Fe1 Ga4 (#123)
functional: r²SCAN
remark: doubtful
highest Γ-point phonon frequency of the simulation cell: 253.4 cm-1

strontium gallium tantalate (#87)
functional: SevenNet-l3i5 (machine-learned potential)
volume per atom: 13 A^3/atom
observed: volume = 12.27 Å³/atom (298 K, diffraction)

Cu1 In4 S1 Sb4 (#160)
functional: r²SCAN
volume per atom: 32 A^3/atom

Be4 Cd1 Se5 (#156)
functional: GFN1-xTB (tight binding)
bulk modulus: 73 GPa

lanthanum gadolinium oxide (#13)
functional: HSE06
me*: 1.01 m0

Ra1 S1 Sr1 Te1 (#160)
functional: PET-MAD-S 1.6+D3(BJ) (machine-learned potential)
bulk modulus: 41 GPa

sodium hydrosulfide (#26)
functional: HSE06
calculated bandgap: 4.3 eV

C10H6Br2AgAt4N2 (P-1), at 1 GPa
functional: HSE06+D3(BJ)
remark: doubtful: the average over energy may be far from the value at the Fermi level itself, and can even change the other way
near-Fermi-level density of states (DOS, window half-width ≈ 0.4 eV): 0.121 states/eV per atom